Calculations on Au<sub>3</sub>Pb<sub>2</sub>Bi (No. 156) with DFT (r2SCAN) yield a formation energy per atom of -0.05 eV per atom.
With DFT (r2SCAN), we obtain for half-Heusler MgNiSb a formation energy per atom of -0.44 eV per atom.
With DFT (r2SCAN), we obtain for MgV<sub>3</sub>N<sub>4</sub> (No. 166) a formation energy per atom of -1.21 eV per atom.
With r²SCAN+rVV10, we obtain for Ba<sub>2</sub>AsCl (No. 194) a formation energy per atom of -2.00 eV per atom.
Calculations on Tl5Te3 (I4/mcm) with r²SCAN+rVV10 yield a formation energy per atom of -0.30 eV per atom. When it is measured, the formation enthalpy is -173 kJ/mol (experimental value quoted from earlier work).
Calculations on LiPdAgH<sub>3</sub> (No. 156) with DFT (r2SCAN) yield a formation energy per atom of -0.10 eV per atom.
With DFT (r2SCAN), we obtain for Tl<sub>2</sub>ScInCl<sub>6</sub> (No. 225) a formation energy per atom of -1.60 eV per atom.
Calculations on Li<sub>4</sub>PtH<sub>4</sub> (No. 87) with r²SCAN+rVV10 yield a formation energy per atom of -0.43 eV per atom.
With DFT (r2SCAN), we obtain for Lu<sub>2</sub>PBr (No. 166) a formation energy per atom of -1.46 eV per atom.
Calculations on ThBiSb (No. 139) with DFT (r2SCAN) yield a formation energy per atom of -0.81 eV per atom.
With hybrid DFT (HSE06), we obtain for Ca3SnS4 (Pm-3m) a formation energy per atom of -1.83 eV per atom.
With DFT (r2SCAN), we obtain for SrYbIn<sub>4</sub> (No. 187) a formation energy per atom of -0.59 eV per atom.
Calculations on NbP<sub>3</sub> (No. 62) with DFT (r2SCAN) yield a formation energy per atom of -0.38 eV per atom.
Calculations on HgIF (No. 160) with r²SCAN+rVV10 yield a formation energy per atom of -0.92 eV per atom.
With r²SCAN+rVV10, we obtain for LiCa2PtN2 (Pmmm) a formation energy per atom of -0.82 eV per atom.
Calculations on BaSn<sub>3</sub> (No. 194) with DFT-PBE yield a formation energy per atom of -0.47 eV per atom. Measurements on it find a formation enthalpy of -194.6 kJ/mol, or -0.5042 eV/atom.
Calculations on Nb<sub>2</sub>SbO<sub>7</sub>F (No. 65) with r²SCAN+rVV10 yield a formation energy per atom of -2.57 eV per atom.
With DFT (r2SCAN), we obtain for NaSbBr2F2 (Cmm2) a formation energy per atom of -1.79 eV per atom.
With hybrid DFT (HSE06), we obtain for CsBi<sub>3</sub>O<sub>4</sub>I<sub>2</sub> (No. 38) a formation energy per atom of -1.14 eV per atom.
Calculations on SiBr<sub>2</sub> (No. 62) with r²SCAN+rVV10 yield a formation energy per atom of -0.70 eV per atom.
With DFT (r2SCAN), we obtain for PtHgCd (No. 47) a formation energy per atom of -0.25 eV per atom.
With DFT (r2SCAN), we obtain for CsRb<sub>2</sub>Au<sub>5</sub>Zn<sub>2</sub> (No. 38) a formation energy per atom of -0.30 eV per atom.
Calculations on Tl2In2Te3 (R-3m) (no spin) with r²SCAN+rVV10 yield a formation energy per atom of -0.36 eV per atom.
With r²SCAN+rVV10, we obtain for Hg(IO<sub>3</sub>)<sub>2</sub> (No. 143) a formation energy per atom of -0.38 eV per atom.
Calculations on RbLuO<sub>2</sub> (No. 166) with DFT (r2SCAN) yield a formation energy per atom of -2.95 eV per atom.
Calculations on WNiP<sub>2</sub> (No. 194) with DFT (r2SCAN) yield a formation energy per atom of -0.50 eV per atom.
With DFT (r2SCAN), we obtain for RbLiHfF<sub>6</sub> (No. 62) a formation energy per atom of -3.69 eV per atom.
With r²SCAN+rVV10, we obtain for Li<sub>2</sub>TeCl<sub>6</sub> (No. 58) a formation energy per atom of -1.36 eV per atom.
With DFT (r2SCAN), we obtain for La2TeF4 (R-3m) a formation energy per atom of -3.90 eV per atom.
Calculations on Li<sub>12</sub>Cd<sub>3</sub>Al<sub>3</sub>Sn<sub>2</sub> (No. 160) with DFT (r2SCAN) yield a formation energy per atom of -0.30 eV per atom.
With r²SCAN+D4, we obtain for GaTeCl (Pnnm) a formation energy per atom of -0.87 eV per atom.
Calculations on NbPtSn (No. 216) with DFT-PBE yield a formation energy per atom of -0.33 eV per atom.